## Cd4S3Se (Pmm2), +1.6% biaxial strain in the (001) plane
Stillinger-Weber (force field) results
remark: without LO-TO splitting
maximum zone-center phonon frequency (no LO-TO splitting): 373 cm⁻¹

## trigonal BaAlSiH (P3m1), under biaxial strain of -2.4% in the (0001) plane, other dimensions fixed
PBE results
remark: without LO-TO splitting
maximum zone-center phonon frequency (no LO-TO splitting): 1277 cm⁻¹

## HfSSe (P3m1), -4.5% uniaxial strain along [0001]
rev-vdW-DF2 results
remark: without LO-TO splitting
maximum zone-center phonon frequency (no LO-TO splitting): 304 cm⁻¹

## WMoTe4 (Cm), at 2 GPa
PBE+D3(BJ) results
remark: without LO-TO splitting
maximum zone-center phonon frequency (no LO-TO splitting): 281 cm⁻¹

## cubic Hf-Rh compound HfRh3 (Pm-3m), at 20 GPa
PET-OMat-S (machine-learned potential) results
remark: without LO-TO splitting
maximum zone-center phonon frequency (no LO-TO splitting): 245 cm⁻¹

## trigonal Zn2SSe (P3m1), -1.5% uniaxial deformation along [11-20]
Stillinger-Weber (force field) results
remark: without LO-TO splitting
maximum zone-center phonon frequency (no LO-TO splitting): 448 cm⁻¹

## cubic Pt-Ta-Ru compound PtTaRu2 (Fm-3m)
PBE results
remark: without LO-TO splitting
maximum zone-center phonon frequency (no LO-TO splitting): 128 cm⁻¹

## tiemannite (HgSe), under biaxial strain of +2.4% in the (111) plane, other dimensions fixed
r2SCAN results
remark: without LO-TO splitting
maximum zone-center phonon frequency (no LO-TO splitting): 104 cm⁻¹
measured: unstrained HgSe (F-43m): highest zone-centre phonon 133 cm⁻¹ (90 K, Raman scattering)

## orthorhombic HfZrN (hafnium zirconium nitride) (Cmmm), -2% uniaxial deformation along [010]
PET-OMat-S (machine-learned potential) results
remark: without LO-TO splitting
maximum zone-center phonon frequency (no LO-TO splitting): 519 cm⁻¹

## MgGeN2 (R-3m), -2% biaxial strain in the (0001) plane
PBEsol results
remark: without LO-TO splitting
maximum zone-center phonon frequency (no LO-TO splitting): 700 cm⁻¹

## tetragonal Nb3RuCN2 (I4mm)
PBEsol results
remark: without LO-TO splitting
maximum zone-center phonon frequency (no LO-TO splitting): 655 cm⁻¹

## B2 WMo (Pm-3m)
PBE results
remark: without LO-TO splitting
maximum zone-center phonon frequency (no LO-TO splitting): 182 cm⁻¹

## cubic TaNiSi (tantalum nickel silicide) (F-43m)
revPBE results
remark: without LO-TO splitting
maximum zone-center phonon frequency (no LO-TO splitting): 294 cm⁻¹

## tetragonal MoCSi (I4mm)
PET-OMAD-S (machine-learned potential) results
remark: without LO-TO splitting
maximum zone-center phonon frequency (no LO-TO splitting): 494 cm⁻¹

## tetragonal SnO2 (tin oxide) (P42/nmc)
PET-OMat-S (machine-learned potential) results
remark: without LO-TO splitting
maximum zone-center phonon frequency (no LO-TO splitting): 685 cm⁻¹
measured: SnO2 (rutile (cassiterite), P42/mnm): highest zone-centre phonon 773 cm⁻¹ (Raman)

## rhombohedral BiSbSe3 (R3m)
PET-OMat-S+D3(BJ) (machine-learned potential) results
remark: without LO-TO splitting
maximum zone-center phonon frequency (no LO-TO splitting): 196 cm⁻¹